PBEsol gives nitrogen incorporated on the oxygen sublattice (NO) in La2 O1 S2 in Ibam (1 in 6) a total spin magnetic moment of the cell of 0.998 μ_B and a maximum spin magnetic moment on a single atom of 0.395 μ_B. r2SCAN+D3(BJ) gives sodium incorporated on the strontium sublattice (NaSr) in O4 Sn1 Sr2 in Cmce (1 in 8) a substitution energy E_sub of 5.03 eV. r²SCAN gives In1 Zr5 in Cmmm a mean atomic volume of 22.8 Å3/atom. r²SCAN gives Ag4CuIn in P3m1 an a-axis lattice constant of 2.972 Å and a lattice constant c of 13.62 Å. r²SCAN predicts that a neutral aluminum vacancy defect (VAl) in Ag4 Al3 in R3 (28-atom cell, Ag-rich) has an E_form of 0.26 eV. LDA predicts that aluminum incorporated on the gallium sublattice (AlGa) in Ga1 K1 Sb4 in Pnma (1 in 8) has a computed largest gap near E_F of 0.239 eV and a computed electronic gap between occupied and empty levels of 0.239 eV. r2SCAN+rVV10 gives Nb1 Sn1 Ta1 Te6 in Cm a near-Fermi-level density of states (DOS, window half-width ≈ 0.4 eV) of 0.485 states/eV per atom, a Hill shear modulus of 18.62 GPa, a Young's modulus E in the Hill approximation of 46.64 GPa, a Ta₂SnTe₆–Nb₂SnTe₆ mixing energy (C2/m endmembers as reference) of -0.572 meV atom⁻¹ and a Poisson's ratio (Voigt–Reuss–Hill average) of 0.253. HSE06 gives a neutral niobium vacancy defect (VNb) (14-fold site) in As1 B2 Nb5 in Fmmm (32-atom cell) a near-Fermi-level density of states (DOS, window half-width ≈ 0.4 eV) of 0.323 states/eV per atom. r²SCAN gives CaFeB in P4/nmm a near-Fermi-level density of states (DOS, window half-width ≈ 0.4 eV) of 0.561 states/eV per atom, a spin polarisation in the vicinity of the Fermi level of -44.12 % and a maximum spin magnetic moment on a single atom of 1.153 μ_B. PBEsol predicts that a neutral Se vacancy (next to 2 Mg, 3 Na and 1 Zr) in Na2MgZrSe4 in P2/m (32-atom cell) has a computed largest gap near E_F of 1.264 eV and a computed electronic gap between occupied and empty levels of 0.000 eV. Experimentally, undoped F1 Li1 (Fm-3m) has an optical gap of 12.61 eV (at an unstated temperature). PBEsol+D3(BJ) gives a neutral fluorine vacancy defect (VF) in F1 Li1 in I4/mmm (under -1.6% of biaxial strain in the (001) plane, 32-atom cell) a computed largest gap near E_F of 5.920 eV and a computed electronic gap between occupied and empty levels of 1.623 eV. PBEsol gives the (001) Cr1 Ni4 surface in I4/m (5.2 Å film) a total magnetic moment per atom of 0.30 μB per atom.